DFT results

We ran DFT-PBEsol on NaLi3Zr2Se6 in C2 and found that its volume is 20.9 Å³/atom.

When barium magnesium oxide (Ba₃MgO₄) in R3̄c is calculated with DFT-r2SCAN, the volume is 18.9 Å³/atom.

When MgSiO3 in C2/m (+0.8% biaxial strain in the (001) plane) is calculated with rigid-ion Morse (force field), the volume is 10.3 Å³/atom. In experiments on unstrained MgSiO3 (Pbca), the volume is 10.43 Å³/atom (diffraction).

We ran OFR2 on SrCaMgPSb in Cmc21 and found that its volume is 27.9 Å³/atom.